DFT results

Cu3 Ni1 Pt4 (P4/mmm) by MVS -> N(E) within ~0.2 eV of E_F 0.641 states/eV per atom, spin polarization near the Fermi level -41.36 %, maximum atom-resolved spin moment 0.968 μ_B
Co1 Rh5 (P-3m1), +0.5% biaxial strain in the (0001) plane by r2SCAN -> theoretical energy gap 0.0 eV
Cu4 P2 Sc1 (P42/mnm) by PET-OMat-S (machine-learned potential) -> bulk modulus B 130 GPa
Ag2 Ba1 Si1 Sn1 (I4mm) by PET-OMat-S (machine-learned potential) -> V/N 25 Å^3/atom
Au1 Cs5 O2 Te1 (P4/mmm), +1.5% uniaxial strain along [001] by PBEsol -> theoretical lowest direct band-gap energy E_dir 1.198 eV
Ge1 Mn2 (P63/mmc), -3% uniaxial strain along [0001] by mBEEF (remark: doubtful) -> energy relative to the unstrained structure 8.850 meV atom⁻¹, σ_uniaxial (tensile > 0) -4.529 GPa
YAlCO (P63mc) by RPA@r²SCAN -> E_f -1.9 eV per atom
Hf5 In3 (Cmmm) by HSE12s -> theoretical energy gap 0.0 eV
CoAu3 (I4/mmm) by PBEsol+SOC (remark: not the ground state) -> N(E) within ~0.2 eV of E_F 1.258 states/eV per atom, maximum atom-resolved spin moment 1.749 μ_B, largest single-atom μ_orb (magnitude) 0.096 μ_B
As2 F2 O6 Ti1 (P-3m1), on the lattice of TiP2O6F2 by r²SCAN+D3(BJ) -> mean NN distance 1.669 Å, ⟨d_NN⟩ (As site, 4-fold coordination) 1.651 Å
B1 Co1 Mg1 Pt2 (P4/mmm), on the lattice of MgCoNi2B by PBEsol -> bulk modulus B 409 GPa
Ca2 Mn1 S3 (P-3m1), on the lattice of Ca2MgS3 by r2SCAN -> magnetic moment per atom 0.8 μB per atom
Al2 La1 Lu1 O6 (P-3m1), at 20 GPa by r²SCAN-L -> theoretical energy gap 4.1 eV
chalcopyrite copper aluminium diselenide, +1% uniaxial strain along [001] by SCAN -> theoretical energy gap 1.5 eV; vs measured: unstrained CuAlSe2 (chalcopyrite, I-42d): band gap = 2.67 eV
Hg2 S6 Se1 Te1 Zn6 (Imm2) by HSE06 -> V/N 23 Å^3/atom
strontia (P63/mmc) by r2SCAN -> V/N 17 Å^3/atom; vs measured: SrO (Fm-3m): volume = 17.01 Å³/atom (diffraction)